## SF2 (P21)
r2SCAN+D4 results
calculated density: 2.43 g/cc
decomposition energy (negative if stable): 336 meV atom⁻¹

## MoGaGe (Fdd2)
r²SCAN results
net spin moment: 0.00 μ_B/atom

## perovskite KTO
HSE results
calculated smallest valence-to-conduction band separation at the same k-point: 4.24 eV
calculated density: 7.03 g/cc
decomposition energy (negative if stable): -82 meV atom⁻¹
lab value: smallest direct gap 4.15 eV (295 K, spectroscopic ellipsometry), density 7.015 g/cm³ (cubic, single crystal)

## Ba3Nb2Tc2O12 (#38)
r²SCAN results
atomic volume: 13.7 A^3/atom

## Ag3AuS2 (#166)
r2SCAN+rVV10 results
formation energy from the elements: -0.03 eV per atom

## strontium nitride iodide (#166)
GGA-PBE results
atomic volume: 27.4 A^3/atom
lab value: volume 26.69 Å³/atom (150 K, diffraction)

## manganese monoxide (#119)
r2SCAN+rVV10 results
calculated density: 4.67 g/cc
cohesion energy: 5.09 eV per atom
lab value: MnO (Fm-3m): density 5.39 g/cm³ (single crystal, 298 K), cohesive energy 219 kcal/mol, or 4.75 eV per atom (six-coordinate structure)

## KTaO2(TeO3) (#12)
r²SCAN results
formation energy from the elements: -2.19 eV per atom

## K3LuI6 (#5)
r2SCAN+rVV10 results
atomic volume: 46.1 A^3/atom

## CsSn6 (#202)
r²SCAN results
formation energy from the elements: 0.04 eV per atom

## Rb3MgH5 (#140)
r²SCAN results
calculated density: 2.48 g/cc
decomposition energy (negative if stable): 15 meV atom⁻¹
cohesion energy: 2.03 eV per atom

## AcAsTe (#62)
GGA-PBE results
net spin moment: 0.00 μ_B/atom